| Formula | Space group | experiment | Theory | Remark | E_form [eV/atom] |
|---|---|---|---|---|---|
| HfZrMo2S4Se4 | C2/m, monoclinic | - | r2SCAN+rVV10 | doubtful: it includes the strain energy of another functional's geometry | -1.09 |
| Ag7Pb | Fm-3m, cubic | - | r2SCAN | - | 0.06 |
| InAl4P2As3 | I-4m2, tetragonal | - | SevenNet-0 (machine-learned potential) | - | -0.49 |
| YCuS2 | Pnma, orthorhombic | - | HSE06 | - | -1.62 |
| hafnium titanate (HfTiO4) | P4/nmm, tetragonal | HfTiO4 (orthorhombic alpha-PbO2 type, disordered, Pbcn): formation enthalpy -2034 kJ/mol (powder, 298 K, oxide-melt solution calorimetry with tabulated oxide enthalpies) | WC | doubtful: it includes the strain energy of another functional's geometry | -3.31 |
| CaPdBN | P4/nmm, tetragonal | - | PET-OMat-S (machine-learned potential) | - | -0.97 |
| 2H-LiTaS2 | P6_3/mmc, hexagonal | - | WC | - | -1.38 |
| CrSn3 | I4/mmm | - | PBEsol | - | 0.32 |
| AlSc4N5 | I4/m | - | LDA | doubtful: it includes the strain energy of another functional's geometry | -2.12 |
| ZrTiCoSi2 | I-4m2, tetragonal | - | PBEsol | - | -0.66 |
| GaBN2 | R3m, rhombohedral | - | RPA@r2SCAN | - | -0.54 |
| Sc4AuCu2Ga | R-3m, rhombohedral | - | HSE06 | - | -0.56 |